Computed values

GFN1-xTB (tight binding) predicts that PtMoS4 (space group P-3m1) (remark: doubtful: it relaxed to a cell whose proportions differ from the given one's by over 8%) has a bulk modulus B_0 of 50 GPa.

PBE+U predicts that NaSrNiO3 (space group Cmce) has a volume per atom of 15.0 A^3/atom.

HSE06@PBE predicts that ordered Mg0.25Cd0.75O (space group P-43m, cubic) has a computed lowest direct band-gap energy E_dir of 1.716 eV.

PBE predicts that YAlO3 (space group P3m1, trigonal) has a density of 4.310 g cm⁻³, an avg. NN distance r_NN of 1.959 Å, a lattice parameter along the a axis of 3.326 Å, a c lattice constant of 6.591 Å and a ⟨d⟩ from the Al site to its 7 NNs of 2.438 Å. In experiments on YAlO3 (orthorhombic, Pnma), the density is 5.35 g/cm³ (single crystal, undoped).

MACE-MPA-0+D3(BJ) (machine-learned potential) gives B2AsSb (space group P-4m2, tetragonal) a minimum optical phonon frequency ω_min at the Γ point (imaginary modes negative) of 128.9 1/cm.

PBE predicts that V6CN2 (space group P312, trigonal) has a DOS within ~0.2 eV of E_F of 0.508 states/eV per atom.

PBEsol predicts that AuCd-type IrMo has a volume per atom of 14.5 A^3/atom. As measured, it has a volume of 14.64 Å³/atom (diffraction).

PBEsol+D3 predicts that ordered Mg0.5Cd0.5SnO3 (space group R3, rhombohedral) (+1.5% biaxial strain in the (10-10) plane, other dimensions held) has a conduction-band effective mass of 0.21 mₑ.